First-principles data

formula  symmetry  case  functional  remark  result  expt.
W2Zr2C3  Imm2  -  HSE06  doubtful: it includes the strain energy of another functional's geometry  formation energy from the elements -0.38 eV atom⁻¹  -
Pd2InTlF6  Fm-3m  -  MS0  -  calculated electronic band gap 0.00 eV  -
ZnSe  R3m  -  PBEsol  -  calculated direct band gap 1.259 eV  ZnSe (F-43m): band gap 2.58 eV (298 K)
GaIn3PSb3  R3m  at 1 GPa  PBEsol  without LO-TO splitting  maximum zone-center phonon frequency (no LO-TO splitting) 302 cm⁻¹  -
Nb5Cr  Cmmm  -  HISS  -  calculated electronic band gap 0.00 eV  -
CuTiSn  P63mc  -  PBEsol  -  formation energy from the elements -0.29 eV atom⁻¹  -
PbFCl-type LaSeF  P4/nmm  -  LDA  -  V/N 19.4 Å^3/atom  -
CaNi2P2  I4/mmm  -  PBEsol  -  mass per unit volume 5.264 g/cc; average distance from each atom to its closest neighbor 2.399 angstrom; length of lattice vector a 3.865 angstrom; lattice constant c 9.266 angstrom; average of the 16 shortest interatomic distances from the Ca site 2.991 angstrom  a = 3.916, c = 9.363 Å
ZnCu3MnHf  R3m  -  PBEsol  not the ground state  VRH Poisson's ratio 0.319; longitudinal wave speed cL in a polycrystal 4.731 km/s; S-wave velocity of the polycrystalline material 2.438 km/s; Debye temperature from elastic constants 341.3 K  -
Ti2ZrScP2  I4mm  -  optB88-vdW  -  N(E) within ~0.2 eV of EF 0.753 states/eV per atom  -
BiYRb2Te4  P2/m  -  AM05  -  formation energy from the elements -0.98 eV atom⁻¹  -
ZnSc3N  P6_3/m  -  PBEsol  without LO-TO splitting  maximum zone-center phonon frequency (no LO-TO splitting) 705 cm⁻¹  -
Ca2Ge2Te3Se  Pm  -  GLLB-SC  -  harmonic mean of the directional hole effective masses 1.374 m_0  -
AlAu2  I4/mcm  -  PBEsol  -  mass per unit volume 13.24 g/cc; average distance from each atom to its closest neighbor 2.672 angstrom; length of lattice vector a 5.501 angstrom; lattice constant c 6.978 angstrom; average of the 8 shortest interatomic distances from the Al site 2.672 angstrom  -
B5N3PAs  Imm2  at 6 GPa  PBEsol  -  lowest zone-centre optic mode frequency (negative when imaginary) 146.9 cm⁻¹; Tr(κL)/3 at 300 K 110.8 W/(m K); isotropic average of the lattice thermal conductivity tensor at 300 K in the absence of isotopic disorder 117.3 W/(m K)  -
Al8CuTiW2  P312  -  r2SCAN  -  mass per unit volume 6.390 g/cc; average distance from each atom to its closest neighbor 2.670 angstrom; length of lattice vector a 4.893 angstrom; lattice constant c 8.710 angstrom; average of the 12 shortest interatomic distances from the Ti site 2.818 angstrom  -